Simulation summary

Calculations on Mg2VO3 (P-3m1) with PBEsol yield a DOS near EF (about ±0.2 eV) of 0.286 states/eV per atom.
Calculations on IrAgCoCu (P3m1) (constrained to the IrRhCoCu lattice) with LDA yield a DOS near EF (about ±0.2 eV) of 1.020 states/eV per atom, a Fermi-surface average of vF of 2.885 10⁵ m/s, a spin polarisation of the electronic states near the Fermi level of -7.00 % and a maximum atom-resolved spin moment of 1.317 Bohr magnetons.
Calculations on PuGe (Pnma) ((100) plane strained biaxially by +1.5%, remaining dimensions unchanged) with PBEsol yield a DOS near EF (about ±0.2 eV) of 3.055 states/eV per atom, a spin polarisation of the electronic states near the Fermi level of 88.90 %, a maximum atom-resolved spin moment of 5.058 Bohr magnetons and an avg. in-plane stress (+ = tension) of 2.149 GPa.
Experiment gives unstrained NbCo2Al (Fm-3m) an ordered moment of 0.67 μB (for Co). With r2SCAN, we obtain for Heusler NbCo₂Al ([001] axis strained uniaxially by -1.5%) a DOS near EF (about ±0.2 eV) of 0.213 states/eV per atom, a Fermi-surface average of vF of 4.584 10⁵ m/s, a spin polarisation of the electronic states near the Fermi level of 99.97 % and a maximum atom-resolved spin moment of 1.184 Bohr magnetons.
Calculations on V₄CrCo₃ (P4/mmm) ((001) biaxial strain, ε = +2%) with PBEsol yield a DOS near EF (about ±0.2 eV) of 1.061 states/eV per atom, a spin polarisation of the electronic states near the Fermi level of 46.97 %, a maximum atom-resolved spin moment of 1.170 Bohr magnetons and an avg. in-plane stress (+ = tension) of 5.869 GPa.
With PBEsol, we obtain for YAu₄Cu₂ (I4/mmm) a DOS near EF (about ±0.2 eV) of 0.527 states/eV per atom.
With r2SCAN, we obtain for Ge₃Si₆C (Imm2) (constrained to the Sn₃Si₆C lattice) a DOS near EF (about ±0.2 eV) of 0.029 states/eV per atom.
With MS1, we obtain for ZrGaAl₂ (I4/mmm) a DOS near EF (about ±0.2 eV) of 0.304 states/eV per atom and a Fermi-surface average of vF of 6.895 10⁵ m/s.
Calculations on SnVMoS₆ (P3m1) (pressurized to 4 GPa) with r²SCAN+SOC yield a DOS near EF (about ±0.2 eV) of 0.274 states/eV per atom, a maximum atom-resolved spin moment of 1.265 Bohr magnetons and a max. abs. orbital moment on a single atom of 0.017 Bohr magnetons.
Calculations on CrFe₅Si₂ (I4/mmm) (constrained to the CrFe₅Al₂ lattice) with PBEsol (remark: doubtful) yield a DOS near EF (about ±0.2 eV) of 0.894 states/eV per atom, a spin polarisation of the electronic states near the Fermi level of -16.59 %, a G_VRH of 99.00 GPa, a Young's modulus (Voigt–Reuss–Hill average) of 254.2 GPa, a second-order elastic constant C11 of 343.8 GPa and a second-order elastic constant C12 of 58.90 GPa.
Calculations on Ti₂MoGe₆ (C222) ((001) biaxial strain, ε = -0.5%) with HSE06 yield a DOS near EF (about ±0.2 eV) of 0.245 states/eV per atom, a strain energy of 0.797 meV per atom and an avg. in-plane stress (+ = tension) of -1.723 GPa.
Calculations on CuTi2Sb3 (P-4m2) (+1.8% shear strain between [100] and [001]) with mBEEF yield a DOS near EF (about ±0.2 eV) of 0.731 states/eV per atom.
With r2SCAN, we obtain for Ta₂CoCuAl₄ (R3̄m) a DOS near EF (about ±0.2 eV) of 0.619 states/eV per atom.
With vdW-DF2, we obtain for Nb₇Ru (Im3̄m) ([001] axis strained uniaxially by +1.5%) a DOS near EF (about ±0.2 eV) of 1.059 states/eV per atom.
Calculations on Zr₄Pd₅In (P4/mmm) with PBEsol yield a DOS near EF (about ±0.2 eV) of 0.943 states/eV per atom.
With MN12-L, we obtain for Rh3Ga (I4/mmm) a DOS near EF (about ±0.2 eV) of 0.471 states/eV per atom and a Fermi-surface average of vF of 3.129 10⁵ m/s.